Calculated properties

D019 InTi₃ (space group P6₃/mmc)
functional: mBEEF
formation enthalpy: -0.19 eV atom⁻¹

Zr-Pt-Ru-Zn compound Zr₃Pt₂RuZn₃ (space group P6̄2m)
functional: PET-OMAD-S (machine-learned potential)
elastic modulus C44: 75.56 GPa
VRH Poisson's ratio: 0.338
longitudinal sound speed in the polycrystalline material: 4.596 km/s
transverse elastic wave velocity in the polycrystal: 2.272 km/s
Debye temperature derived from elastic moduli: 297.6 K

In₂ZnGeN₄ (space group I4̄2m)
functional: HSE06
wavenumber of the lowest-lying optical phonon at the Brillouin zone centre (negative if imaginary): 144.2 cm-1

Al-Zr-Ti compound AlZr₃Ti₂ (space group P4/mmm)
functional: EAM (force field)
elastic modulus C44: 44.63 GPa
VRH Poisson's ratio: 0.378
longitudinal sound speed in the polycrystalline material: 4.811 km/s
transverse elastic wave velocity in the polycrystal: 2.131 km/s
Debye temperature derived from elastic moduli: 261.5 K

ZnCu₂SiO₄ (space group C2/m)
functional: PBE0
wavenumber of the lowest-lying optical phonon at the Brillouin zone centre (negative if imaginary): 113.2 cm-1

TaLiNaCsS₄ (space group I4̄)
functional: LDA
formation enthalpy: -1.36 eV atom⁻¹

AgPS (space group Pnma), at 4.5 GPa
functional: r2SCAN+D3(BJ)
computed E_gap: 0.27 eV

vacancy-ordered double perovskite Rb2WCl6 (space group Fm-3m)
functional: PBEsol
remark: without LO-TO splitting
top zone-centre optical mode: 349 cm-1
expt.: highest zone-centre phonon = 348 cm⁻¹ (powder, Raman)

rubidium indium hydride (Rb₃InH₆) (space group Fm3̄m)
functional: WC
reciprocal of the direction-averaged inverse hole effective mass: 1.672 m_0

Ta5Ru3 (space group P4/mmm)
functional: HSE06
remark: doubtful: the average over energy may be far from the value at the Fermi level itself, and can even change the other way
electronic density of states near the Fermi level (within about 0.2 eV): 0.779 states/eV per atom

Mg-Sc-Zn-Ga compound MgScZnGa (space group Pmmm)
functional: HSE06
wavenumber of the lowest-lying optical phonon at the Brillouin zone centre (negative if imaginary): 85.30 cm-1

YCuOS (space group R-3m)
functional: r2SCAN
conduction-band effective mass: 0.98 m_0